| Crystal | Space group | Case | experiment | Functional | Remark | Result |
|---|---|---|---|---|---|---|
| Li₂O₆PbW | P4/m | - | - | hybrid DFT (HSE06) | - | calculated band gap 1.49 eV |
| Cd2HgS3 | I-4m2 | +1% biaxial strain in the (001) plane | - | PET-OMat-S+D3(BJ) (machine-learned potential) | - | lowest optical phonon at the zone centre (negative if imaginary) 33.77 cm⁻¹ |
| GaIn₃Se₂Te₂ | P3m1 | - | - | PET-OMAD-S+D3(BJ) (machine-learned potential) | - | elastic constant C44 9.63 GPa; Poisson's ratio (Hill average) 0.311 |
| AgAuMgSn | F4̄3m | P = 4.5 GPa | - | DFT (PBE) | - | density of states within about 0.2 eV of the Fermi level 0.291 states/eV per atom; mean Fermi velocity 8.780 10⁵ m/s |
| CdZnSc4O8 | F-43m | - | - | DFT (PBE) | doubtful | hole mass (harmonic mean over directions) 0.950 m_e |
| 1T-PtS2 | P-3m1 | on the lattice of PtSe2 | - | PBE+D3(BJ) | - | bulk modulus 25 GPa |
| AlLiNb₂O₆ | Pmm2 | P = 8 GPa | - | DFT (PBEsol) | - | density of states within about 0.2 eV of the Fermi level 0.399 states/eV per atom |
| AgOSY | P3m1 | - | - | HSE06@PBE | - | calculated smallest direct gap 2.353 eV |
| ordered Cu₂Sb₀.₅As₀.₅ | P4mm | -2% axial strain in the [100] direction | - | PET-OMAD-S (machine-learned potential) | - | volume 14.7 Å³/atom |
| O₆Pb₂SnTi | Pmm2 | - | - | SevenNet-0 (machine-learned potential) | - | formation energy -1.88 eV/atom |
| ordered Ga₀.₆Al₀.₄P | Imm2 | - | - | DFT (PBE) | doubtful | mean electron effective mass 0.36 m_e |
| AlMn | Pm-3m | - | AlMn (phase not stated): formation enthalpy = -43.4 kJ/mol, or -0.225 eV/atom | SCAN | not the ground state; doubtful: it includes the strain energy of another functional's geometry | formation energy -0.11 eV/atom |
| Al₄As₂PSb | Pmm2 | +1.6% axial strain in the [100] direction | - | DFT (PBEsol) | - | calculated smallest direct gap 0.750 eV |
| Ag₃Au₂InSn₂ | Pm | -2.4% axial strain along [001] at fixed cross-section | - | WC | - | density of states within about 0.2 eV of the Fermi level 0.317 states/eV per atom |
| tantalum(IV) selenide | - | two-dimensional structure, uniaxial strain of +2% in the sheet plane, transverse to the shortest primitive vector | - | DFT (PBEsol) | - | mean distance to the nearest neighbour 2.586 Å; height between the outermost atoms 3.324 Å; shortest distance from Se to its first shell of neighbours 2.586 Å; longest distance from Se to its first shell of neighbours 2.605 Å; transverse strain in the plane -0.649 % |
| CdMn2O3 | C2/m | spins alternating (010) planes | - | DFT (PBEsol) | - | density 6.550 g/cm³; mean distance to the nearest neighbour 2.189 Å |
| CInTaZr | P6̄m2 | - | - | DFT (LDA) | - | calculated band gap 0.00 eV |
| Zn3PBi | Pmm2 | - | - | MACE-MPA-0 (machine-learned potential) | - | formation energy 0.04 eV/atom |
| Ge₂Pb₃Si | P3m1 | - | - | LAK | - | volume 33.8 Å³/atom |
| bismuth oxyselenide | I4/mmm | biaxial ε∥ = +1.6%, (001) plane | - | DFT (PBEsol) | - | energy relative to the unstrained cell 5.445 meV/atom; mean in-plane stress, positive in tension 3.088 GPa |
| lithium niobate-type FeO₃Ti | - | biaxial ε∥ = -1%, (0001) plane | unstrained FeO3Ti (R3c): a = 5.123, c = 13.76 Å (powder diffraction); unstrained FeO3Ti (wangdaodeite (LiNbO3 type), R3c): density = 4.9 g/cm³ | DFT (PBE) | - | lattice constant a 5.064 Å; lattice constant c 13.96 Å; density 4.877 g/cm³; mean distance to the nearest neighbour 1.935 Å; shortest distance from Ti to its first shell of neighbours 1.908 Å; longest distance from Ti to its first shell of neighbours 2.117 Å |
| antifluorite Li2Te | Fm-3m | at 2 GPa | - | DFT (PBEsol) | - | lowest optical phonon at the zone centre (negative if imaginary) 291.4 cm⁻¹; mean electronic relative permittivity 5.176; long-wavelength refractive index (mean over directions) 2.275; birefringence (extraordinary less ordinary index) 0.000 |
| Cd₅MgS₅Se | P31m | - | - | PET-OMat-S (machine-learned potential) | - | shear modulus (Hill average) 17.26 GPa; Young's modulus (Hill average) 46.62 GPa; elastic constant C11 75.93 GPa; elastic constant C12 43.11 GPa; elastic constant C13 36.18 GPa; elastic constant C33 83.99 GPa |
| Al₃GaInP₅ | Imm2 | biaxial ε∥ = +2.4%, (010) plane | - | GFN1-xTB (tight binding) | - | energy relative to the unstrained cell 10.76 meV/atom; mean in-plane stress, positive in tension 3.118 GPa |